Q: What does PET-MAD-S 1.6 (machine-learned potential) give for MoSiC2 [P3m1]?
A: The modulus of rigidity (Hill average) is 82.02 GPa, the VRH Young's modulus is 218.1 GPa, the C11 is 355.5 GPa, the C12 is 124.9 GPa, the C13 is 127.2 GPa and the C33 is 466.4 GPa.

Task: estimate the SevenNet-0+D3(BJ) (machine-learned potential) result for the titanium bismuth oxide TiBiO₃ [R3̄, #148] (remark: doubtful: it relaxed to a cell whose proportions differ from the given one's by over 8%).
Answer: modulus of rigidity (Hill average) 16.84 GPa, VRH Young's modulus 45.15 GPa, C11 144.6 GPa, C12 86.89 GPa, C13 13.41 GPa and C33 37.20 GPa

Task: estimate the PET-OMAD-S (machine-learned potential) result for Ag9InAuBi [P3m1].
Answer: modulus of rigidity (Hill average) 25.63 GPa, VRH Young's modulus 70.74 GPa, C11 137.5 GPa, C12 82.06 GPa, C13 75.09 GPa and C33 142.5 GPa

Q: What does PET-OMat-S (machine-learned potential) give for perovskite cesium calcium fluoride?
A: The modulus of rigidity (Hill average) is 27.05 GPa, the VRH Young's modulus is 68.10 GPa, the C11 is 91.89 GPa, the C12 is 24.65 GPa, the C44 is 23.38 GPa and the Voigt-Reuss-Hill Poisson ratio ν_VRH is 0.259.
Experimentally, it has a shear modulus of 30.6 GPa (Voigt average of measured elastic constants), a C11 of 102 GPa, a C12 of 25.3 GPa and a C44 of 25.5 GPa.

Q: What does DFT-PBE give for SnGeSe2 [P4/mmm] (remark: doubtful)?
A: The modulus of rigidity (Hill average) is 34.92 GPa, the VRH Young's modulus is 85.88 GPa, the C11 is 98.32 GPa, the C12 is 50.16 GPa, the C13 is 10.15 GPa and the C33 is 138.8 GPa.

Q: What does DFT (LDA) give for ordered BaSe₀.₇₅S₀.₂₅ [Pm3̄m, #221]?
A: The modulus of rigidity (Hill average) is 25.79 GPa, the VRH Young's modulus is 65.27 GPa, the C11 is 110.3 GPa, the C12 is 14.37 GPa and the C44 is 16.58 GPa.

Task: estimate the DFT-PBE result for ordered MgS₀.₅Te₀.₅ [R3m, #160].
Answer: modulus of rigidity (Hill average) 15.56 GPa, VRH Young's modulus 41.52 GPa, C11 66.88 GPa, C12 29.79 GPa and C13 26.79 GPa

Q: What does DFT-PBE give for germanium diselenide [I4̄2d, #122]?
A: The modulus of rigidity (Hill average) is 10.34 GPa, the VRH Young's modulus is 25.23 GPa, the C11 is 28.46 GPa, the C12 is -0.55 GPa and the C13 is 14.78 GPa.
When GeSe2 (amorphous) is measured, the shear modulus is 10 GPa and the Young's modulus is 27.5 GPa.

Task: estimate the MACE-MPA-0 (machine-learned potential) result for Sn₂GeSiO₈ [I4̄, #82].
Answer: modulus of rigidity (Hill average) 48.82 GPa, VRH Young's modulus 135.0 GPa, C11 358.8 GPa, C12 202.7 GPa, C13 131.9 GPa and C33 196.8 GPa

Task: estimate the rev-vdW-DF2 result for alpha-tin monoxide [P4/nmm, #129].
Answer: modulus of rigidity (Hill average) 24.39 GPa, VRH Young's modulus 60.68 GPa, C11 93.78 GPa, C12 83.96 GPa and C13 14.40 GPa

Task: estimate the PET-OMAD-S (machine-learned potential) result for Ti₄B₃C [Pm, #6].
Answer: modulus of rigidity (Hill average) 181.7 GPa and VRH Young's modulus 420.9 GPa

Q: What does DFT (LDA) give for wurtzite InN [P63mc] (remark: doubtful)?
A: The modulus of rigidity (Hill average) is 55.47 GPa, the VRH Young's modulus is 147.5 GPa, the C11 is 225.2 GPa, the C12 is 115.6 GPa, the C13 is 94.70 GPa and the C33 is 239.5 GPa.
Experiment gives InN (P63mc) a C12 of 104 GPa (wurtzite, 300 K). Experiment gives InN (P63mc) a C11 of 225 GPa (film, grazing-incidence inelastic x-ray scattering), a C13 of 108 GPa (film, grazing-incidence inelastic x-ray scattering) and a C33 of 265 GPa (film, grazing-incidence inelastic x-ray scattering).

Q: What does MACE-MPA-0 (machine-learned potential) give for ordered In₀.₇₅Ga₀.₂₅P [Pmm2, #25] (on the lattice of In3GaAs4)?
A: The modulus of rigidity (Hill average) is 27.57 GPa, the VRH Young's modulus is 67.37 GPa, the Voigt-Reuss-Hill Poisson ratio ν_VRH is 0.222, the polycrystalline longitudinal elastic wave velocity v_l is 4.416 km/s, the polycrystalline transverse sound velocity is 2.640 km/s and the Debye temperature from elastic constants is 285.6 K.

Task: estimate the MACE-MPA-0+D3(BJ) (machine-learned potential) result for Cd3S2Se [C2] (remark: doubtful).
Answer: modulus of rigidity (Hill average) 32.26 GPa, VRH Young's modulus 84.77 GPa, Voigt-Reuss-Hill Poisson ratio ν_VRH 0.314, polycrystalline longitudinal elastic wave velocity v_l 4.323 km/s, polycrystalline transverse sound velocity 2.252 km/s and Debye temperature from elastic constants 272.4 K

Q: What does PET-OMat-S (machine-learned potential) give for AlGa2N3 [P3m1]?
A: The modulus of rigidity (Hill average) is 112.9 GPa, the VRH Young's modulus is 278.8 GPa, the C11 is 354.9 GPa, the C12 is 100.9 GPa, the C13 is 70.13 GPa and the C33 is 385.3 GPa.

Q: What does CHGNet 0.3.0 (machine-learned potential) give for niobium [Im3̄m, #229]?
A: The modulus of rigidity (Hill average) is 9.67 GPa, the VRH Young's modulus is 28.33 GPa, the C11 is 163.4 GPa, the C12 is 115.9 GPa, the C44 is 4.76 GPa and the Voigt-Reuss-Hill Poisson ratio ν_VRH is 0.464.
In the lab, it shows a shear modulus of 38 GPa (annealed), a Young's modulus of 105 GPa (293 K, isotropic aggregate), a C11 of 247 GPa (bcc), a C12 of 134 GPa, a C44 of 28.7 GPa (bcc, single crystal, adiabatic) and a Poisson's ratio of 0.397 (bcc, 298 K).

Q: What does MACE-MPA-0 (machine-learned potential) give for the magnesium copper zinc oxide MgCu₂ZnO₄ [Pmmm, #47]?
A: The modulus of rigidity (Hill average) is 47.92 GPa, the VRH Young's modulus is 131.5 GPa, the Voigt-Reuss-Hill Poisson ratio ν_VRH is 0.372, the polycrystalline longitudinal elastic wave velocity v_l is 6.267 km/s, the polycrystalline transverse sound velocity is 2.828 km/s and the Debye temperature from elastic constants is 444.8 K.

Q: What does PET-MAD-S 1.6 (machine-learned potential) give for ZrGe₂N₄ [R3m, #160]?
A: The modulus of rigidity (Hill average) is 85.03 GPa, the VRH Young's modulus is 223.2 GPa, the C11 is 333.7 GPa, the C12 is 160.6 GPa, the C13 is 128.2 GPa and the C33 is 293.7 GPa.

Q: What does DFT-PBE give for diamond cubic silicon?
A: The modulus of rigidity (Hill average) is 62.69 GPa, the VRH Young's modulus is 152.3 GPa, the C11 is 153.2 GPa, the C12 is 56.81 GPa and the C44 is 74.76 GPa.
Experimentally, Si (Fd-3m) has a shear modulus of 68.1 GPa (treated as isotropic solid), a Young's modulus of 163 GPa (single crystal, listed for {111} crack plane), a C11 of 165.6 GPa (300 K), a C12 of 63.5 GPa (single crystal, Debye-Sears effect) and a C44 of 79.6 GPa (cubic, single crystal, 298 K).

Q: What does PET-MAD-S 1.6 (machine-learned potential) give for HfZrTi2N4 [Cm]?
A: The modulus of rigidity (Hill average) is 140.6 GPa, the VRH Young's modulus is 349.6 GPa, the Voigt-Reuss-Hill Poisson ratio ν_VRH is 0.243, the polycrystalline longitudinal elastic wave velocity v_l is 7.152 km/s, the polycrystalline transverse sound velocity is 4.169 km/s and the Debye temperature from elastic constants is 622.6 K.

Task: estimate the MACE-MPA-0 (machine-learned potential) result for Ir2CoPdSi8 [R-3m].
Answer: modulus of rigidity (Hill average) 31.30 GPa, VRH Young's modulus 88.37 GPa, C11 193.5 GPa, C12 137.1 GPa, C13 153.1 GPa and C33 247.8 GPa

Task: estimate the MACE-MPA-0 (machine-learned potential) result for the copper cadmium zinc oxide CuCdZn₂O₄ [Pm, #6].
Answer: modulus of rigidity (Hill average) 25.56 GPa, VRH Young's modulus 71.23 GPa, Voigt-Reuss-Hill Poisson ratio ν_VRH 0.394, polycrystalline longitudinal elastic wave velocity v_l 5.011 km/s, polycrystalline transverse sound velocity 2.098 km/s and Debye temperature from elastic constants 298.5 K

Task: estimate the SevenNet-0 (machine-learned potential) result for PbSiGe [Cm] (remark: doubtful: it relaxed to a cell whose proportions differ from the given one's by over 8%).
Answer: modulus of rigidity (Hill average) 7.77 GPa and VRH Young's modulus 22.00 GPa

Task: estimate the SevenNet-l3i5 (machine-learned potential) result for SnHfSi₂O₈ [I4̄m2, #119].
Answer: modulus of rigidity (Hill average) 90.67 GPa, VRH Young's modulus 236.5 GPa, C11 367.2 GPa, C12 60.03 GPa, C13 140.4 GPa and C33 418.5 GPa